Calculated properties

compound & space group & case & functional & remark & result & measured \\
\hline
In3Ag2Co2Sb3 & P3m1 & - & r²SCAN & - & formation enthalpy 0.05 eV per atom & - \\
Ni1 Pt2 Ru3 & C2/m, monoclinic & - & HSE06 & - & average volume per atom 13.5 Å³/atom & - \\
Cu2 Pb1 Se3 Te1 Zn1 & Cm, monoclinic & - & SevenNet-l3i5 (machine-learned potential) & - & bulk modulus B$_{0}$ 48 GPa & - \\
B4 C4 Ca1 Sr1 & P4/nbm, tetragonal & - & HSE12 & doubtful: it includes the strain energy of another functional's geometry & energy relative to the I422 ordering -11.01 meV/atom & - \\
Ag1 Fe1 O4 & I$\bar{4}$, tetragonal & -0.8% (100) biaxial strain & HSE06 & - & magnetic moment 0.17 μB/atom & - \\
Mg2 Sn1 Te4 & I$\bar{4}$2m, tetragonal & - & PBEsol & - & hole eff. mass (directional harmonic avg.) 0.515 m0; G$_{H}$ 9.19 GPa; Young's modulus (Voigt–Reuss–Hill average) 23.88 GPa; C11 26.60 GPa; C12 10.86 GPa & - \\
Bi2 K1 Nb1 O6 & R3, rhombohedral & - & r²SCAN & - & median energy of optical transitions 6.181 eV & - \\
Cd2 Cs2 K1 Mg2 Rb1 Sb4 & Fmm2, orthorhombic & uniaxial strain ε = +2.4% along [100] & HSE06 & - & calculated minimum direct energy gap 0.787 eV; hole eff. mass (directional harmonic avg.) 0.393 m0; E$_{strain}$ 2.653 meV/atom; uniaxial stress (tension positive) 0.976 GPa & - \\
Ru2Co2Cu & I4mm & - & r²SCAN & - & calculated electronic band gap 0.00 eV & - \\
Cl1 H3 Sn1 & Cmc2$_{1}$, orthorhombic & - & r2SCAN+D3(BJ) & - & average volume per atom 17.9 Å³/atom & - \\
Cd1 Pb1 S2 & P4/mmm, tetragonal & - & r²SCAN & - & average volume per atom 23.5 Å³/atom & - \\
As5 Ga3 In5 Sb3 & R3m, rhombohedral & -2.4% (0001) biaxial strain & CHGNet 0.3.0+D3(BJ) (machine-learned potential) & doubtful: it relaxed to a cell whose proportions differ from the given one's by over 8% & E$_{strain}$ 1.968 meV/atom; average in-plane stress (tensile positive) -0.559 GPa & - \\
At1 Ba1 K1 O6 Sr1 & F$\bar{4}$3m, cubic & - & PET-MAD-S 1.6 (machine-learned potential) & - & lowest optical-branch frequency at the BZ center (negative for an imaginary mode) -166.9 cm⁻¹ & - \\
Al1 Co4 Sn1 Zr4 & C2/m, monoclinic & - & PBEsol & - & density of electronic states g(E) within roughly 0.2 eV on either side of the Fermi level 1.065 states/eV per atom & - \\
TiB2 & R-3m & - & optB88-vdW & doubtful: it includes the strain energy of another functional's geometry & formation enthalpy -0.71 eV per atom & TiB2 (P6/mmm): formation enthalpy -292.6 kJ/mol (298 K) \\
iron monoaluminide & Pm$\bar{3}$m, cubic & under +4.5% shear between [001] and [110] & HSE06 & - & calculated electronic band gap 0.00 eV & unstrained FeAl (Pm-3m): band gap 0 eV (metallic, no gap) \\
cubic Laves phase ZrCo$_{2}$ & - & +0.5% (001) biaxial strain & r2SCAN-L & - & average volume per atom 13.5 Å³/atom & unstrained ZrCo2 (Fd-3m): volume 13.89 Å³/atom (diffraction) \\
Mg1 Se4 Y2 & I$\bar{4}$, tetragonal & - & r²SCAN & - & bulk modulus B$_{0}$ 21 GPa & - \\
ZrSiO4 & I41/amd & +1% biaxial strain in the (110) plane & r²SCAN & - & E$_{strain}$ 2.082 meV/atom; average in-plane stress (tensile positive) 3.244 GPa & - \\
Br6 Cs1 Ru1 Tl1 & P4$_{2}$/mmc, tetragonal & - & PBEsol & - & calculated electronic band gap 0.00 eV & - \\
B6 Nb4 V1 & Cmmm, orthorhombic & - & PBEsol & - & average volume per atom 10.3 Å³/atom & - \\
Al4 Ge1 S10 Zr1 & Amm2, orthorhombic & -1% (100) biaxial strain & r²SCAN & - & calculated minimum direct energy gap 1.020 eV & - \\
Ba2 In7 Sn1 & P$\bar{4}$m2, tetragonal & - & r²SCAN & doubtful & density 6.486 g/cm3 & - \\
Fe3 Sn1 & Pm$\bar{3}$n, cubic & - & PBEsol & - & average volume per atom 13.5 Å³/atom & Fe3 Sn1 (P63/mmc): volume 13.98 Å³/atom (diffraction) \\
Cu3 O6 Sc1 & Cmmm, orthorhombic & - & PBEsol & - & calculated electronic band gap 0.00 eV & - \\
EuAuP & I-4m2 & - & AM05+U+SOC & - & magnetic moment 2.33 μB/atom & - \\
Ru3 Si3 W1 Zr2 & Amm2, orthorhombic & - & r²SCAN & - & formation enthalpy -0.75 eV per atom & - \\
C$_{8}$H$_{8}$Br$_{4}$ & P2$_{1}$/c, monoclinic & +2.25% (001) biaxial strain & HSE06+D3 & - & unit-cell edge length a 6.807 Å; unit cell dimension b 12.88 Å; unit cell dimension c 8.457 Å; density 2.472 g/cm3; mean nearest-neighbour (NN) spacing 1.299 Å; shortest H nearest-neighbour distance 1.089 Å & C8H8Br4 (P21/c): a = 6.603 Å (173 K, X-ray diffraction, on the paper's own axes) \\
Ge1 Pt1 W1 & Pnma, orthorhombic & - & HSE12s+SOC & - & density of electronic states g(E) within roughly 0.4 eV on either side of the Fermi level 0.411 states/eV per atom & - \\
ordered Sn$_{0.5}$Si$_{0.5}$O$_{2}$ & P312, trigonal & +1.5% (0001) biaxial strain & HSE06 & - & calculated minimum direct energy gap 3.870 eV & - \\
GdCoGa2 & Cmmm & - & MACE-MPA-0 (machine-learned potential) & without LO-TO splitting & ω$_{max}$(Γ) 266 cm⁻¹ & - \\
Ni1 Pt1 Zr2 & P2$_{1}$/m, monoclinic & - & r²SCAN & - & formation enthalpy -0.85 eV per atom & - \\